Compound	Symmetry	Case	Functional	Result	experiment
HfTi	Cm	(010) surface, 6.1 Å film	GGA-PBEsol	average DOS within approximately ±0.2 eV of the Fermi level 1.259 states/eV per atom	-
Hf2Ni2Al	P4/mbm	(100) surface, 10.5 Å film	LDA	average DOS within approximately ±0.2 eV of the Fermi level 0.818 states/eV per atom	-
Cu3Al2	C2/m	(001) surface, 4.2 Å film	GGA-PBE	average DOS within approximately ±0.2 eV of the Fermi level 0.455 states/eV per atom	-
SrCa5	C2/m	(100) surface, 13.0 Å film	GGA-PBEsol	average DOS within approximately ±0.2 eV of the Fermi level 1.119 states/eV per atom	-
SrRh2Ge2	I4/mmm	(101) surface, 7.9 Å film	GGA-PBE	average DOS within approximately ±0.2 eV of the Fermi level 0.689 states/eV per atom	-
tetragonal ferrous telluride	-	isolated sheet, 4 layers	GGA-PBEsol	average DOS within approximately ±0.2 eV of the Fermi level 0.739 states/eV per atom; DOS spin polarization near EF 9.14 %; max. atomic spin moment ms 1.957 Bohr magnetons	-
MgMnGe	P4/nmm	-	PBE+D2	average DOS within approximately ±0.2 eV of the Fermi level 0.535 states/eV per atom; DOS spin polarization near EF -21.07 %; max. atomic spin moment ms 2.022 Bohr magnetons	ordered moment 3.3 μB (for Mn, give or take 0.1, if the moments lie in the basal plane, at 2 K, by neutron diffraction)
CaGeSi	R3m	-	r²SCAN	average DOS within approximately ±0.2 eV of the Fermi level 0.156 states/eV per atom; mean Fermi velocity ⟨vF⟩ 4.160 10⁵ m/s	-
IrPtGeSi	Pmc2_1	-	LDA	average DOS within approximately ±0.2 eV of the Fermi level 0.152 states/eV per atom	-
MnFeTe2	P-3m1	(11-20) surface, 8.3 Å film	RPBE	average DOS within approximately ±0.2 eV of the Fermi level 0.998 states/eV per atom; DOS spin polarization near EF -28.86 %; max. atomic spin moment ms 3.843 Bohr magnetons	-
CoNiSi4	R-3m	(11-20) surface, 5.7 Å film	GGA-PBE	average DOS within approximately ±0.2 eV of the Fermi level 0.599 states/eV per atom	-
RuCoAl4	R-3m	-	GGA-PBE	average DOS within approximately ±0.2 eV of the Fermi level 0.521 states/eV per atom	-